MoRuP [P6̄2m], cell parameters taken from ZrRuP
functional: HSE06 hybrid DFT
electronic density of states near the Fermi level (within about 0.2 eV): 0.665 states/eV per atom

MgHg₃Se₂Te₂ [Cmm2]
functional: HSE06 hybrid DFT
calculated electronic band gap: 0.64 eV

CdGaSn2 [P4/mmm]
functional: DFT-LDA
atomic volume: 22.4 Å³ per atom

spinel CdIn2O4 [Fd-3m]
functional: DFT (PBEsol)
lowest zone-center optical phonon frequency (negative if imaginary): 82.33 cm-1

GaSbNAs [Pmn2₁]
functional: r²SCAN+rVV10
heat of formation: 0.15 eV per atom

TiAs₂O₆F₂ [P3̄m1]
functional: r²SCAN+D3(BJ)
atomic volume: 13.8 Å³ per atom

TaCrSiC₃ [P3m1], cell parameters taken from TaMoSiC₃
functional: DFT (PBEsol)
calculated electronic band gap: 0.00 eV

PtSiS [Pca2₁]
functional: DFT (PBEsol)
calculated electronic band gap: 1.24 eV

Ba2Mg3Si [R-3m]
functional: DFT (PBEsol)
resistivity–mean free path product in the basal plane: 28.09 10⁻¹⁶ Ω m²
out-of-plane (c-axis) ρλ product: 12.64 10⁻¹⁶ Ω m²
Hill-averaged Poisson ratio: 0.244
polycrystalline P-wave velocity: 3.957 km s⁻¹
S-wave velocity of the polycrystalline material: 2.303 km s⁻¹
Debye temperature ΘD from the average sound velocity: 249.7 K

GaAl₅P₅As [Cm], biaxially strained by +1% in the (001) plane
functional: r2SCAN meta-GGA
remark: without LO-TO splitting
top zone-centre optical mode: 443 cm-1

AlCdInO₄ [R3m]
functional: r2SCAN meta-GGA
heat of formation: -2.15 eV per atom

Ti₂HgBr₄ [C2/m]
functional: DFT (PBEsol)
atomic volume: 27.9 Å³ per atom

SrAg₂GeS₄ [I222]
functional: DFT (PBEsol)
GH: 18.00 GPa
VRH-averaged elastic modulus E: 48.32 GPa
Hill-averaged Poisson ratio: 0.342
polycrystalline P-wave velocity: 3.947 km s⁻¹
S-wave velocity of the polycrystalline material: 1.933 km s⁻¹

zinc-blende GaSb [F-43m], -3% biaxial strain in the (110) plane
functional: r2SCAN meta-GGA
calculated electronic band gap: 0.34 eV
measured: unstrained GaSb (F-43m): band gap = 0.67 eV

ZnGa₂SiAs₄ [I4̄2m], biaxially strained by -1% in the (100) plane
functional: HISS
calculated electronic band gap: 2.06 eV

Ca₄MgSe₅ [R3̄m]
functional: HSE12
calculated lowest direct band-gap energy E_dir: 4.094 eV

LiFeO₃ [R3̄]
functional: DFT (PBEsol)
polycrystalline P-wave velocity: 6.266 km s⁻¹
S-wave velocity of the polycrystalline material: 3.338 km s⁻¹
Debye temperature ΘD from the average sound velocity: 530.1 K

CuInAg [P2₁/m]
functional: DFT-LDA
remark: doubtful: it includes the strain energy of another functional's geometry
heat of formation: 0.04 eV per atom

full-Heusler Co₂FeAl, uniaxial strain ε = +1.5% along [111]
functional: DFT (PBEsol)
atomic volume: 11.2 Å³ per atom

Li₂In [I4/mmm]
functional: DFT (PBEsol)
calculated electronic band gap: 0.00 eV

ilmenite-type TiNiO₃
functional: DFT (PBEsol)
remark: not the ground state; without LO-TO splitting
top zone-centre optical mode: 659 cm-1
measured: highest zone-centre phonon = 705 cm⁻¹ (powder, Raman spectroscopy)

SnPb₃C₂Ge₂ [Pmm2], biaxially strained by +0.8% in the (001) plane
functional: r2SCAN meta-GGA
longest Sn bond length in the first coordination shell: 2.282 Å
εzz (z normal to the (001) plane): -0.814 %

IrNiSi₄ [P4/mmm]
functional: OFR2
calculated electronic band gap: 0.00 eV

PdF2-type MgF₂
functional: HSE06 hybrid DFT
calculated electronic band gap: 9.44 eV
measured: MgF2 (P42/mnm): band gap = 12.4 eV (reflectance)

InGaAl₂N₄ [P4̄2m], biaxially strained by -1% in the (001) plane
functional: DSH
calculated electronic band gap: 3.55 eV

TlAsTe₂ [R3m]
functional: AFQMC
crystal binding energy relative to isolated atoms: 2.630 eV per atom

Ta₂P [P6̄2m]
functional: r2SCAN meta-GGA
electronic density of states near the Fermi level (within about 0.2 eV): 0.465 states/eV per atom

γ-FeSi₂
functional: WC
remark: without LO-TO splitting
top zone-centre optical mode: 322 cm-1

HgCdC₄N₄S₄ [I4̄]
functional: r2SCAN meta-GGA
static k value: 6.7

In₄P₂AsSb [P4̄m2]
functional: r2SCAN meta-GGA
Debye temperature ΘD from the average sound velocity: 256.5 K

2H delafossite AgAlO₂, uniaxial strain ε = +0.75% along [11̄00]
functional: r2SCAN meta-GGA
atomic volume: 11.0 Å³ per atom
measured: unstrained AgAlO2 (P63/mmc): volume = 11.09 Å³/atom (diffraction)

Mg₄TeO₇ [R3]
functional: SCAN
remark: doubtful: it includes the strain energy of another functional's geometry
E_mix (ref. MgO₂ and MgTe₂, both Pa3̄): 266.6 meV per atom